| formula | symmetry | system | functional | calculated Eg [eV] | observed |
|---|---|---|---|---|---|
| Zr3TeSe5 | P31m | - | HSE12s | 0.8 | - |
| ordered PbS0.2Te0.8 | C2/m, #12 | - | r2SCAN meta-GGA | 1.0 | - |
| ZnCN2 | R-3m | - | PBEsol+U | 2.2 | ZnCN2 (I-42d): band gap = 4.32 eV (indirect gap) |
| copper aluminum ditelluride | I-42d, #122 | at 1 GPa | DD-r²SCANH | 2.2 | CuAlTe2 (I-42d) at ambient pressure: band gap = 2.06 eV (approximate) |
| TaAgCu2 | Fm-3m | - | vdW-DF | 0.0 | - |
| ordered Ga0.2Al0.8P | I-4, #82 | +0.8% biaxial strain in the (001) plane | DD-RSH-CAM | 2.3 | - |
| ZnPtO3 | R3c | - | HSE06 hybrid DFT | 2.5 | - |
| ordered Cd0.4Zn0.6O | Imm2, #44 | - | HSE06 hybrid DFT | 1.6 | Cd0.4Zn0.6O (alloy, wurtzite, P63mc): optical gap = 2.95 eV (direct, electrodeposited polycrystalline film, optical transmission) |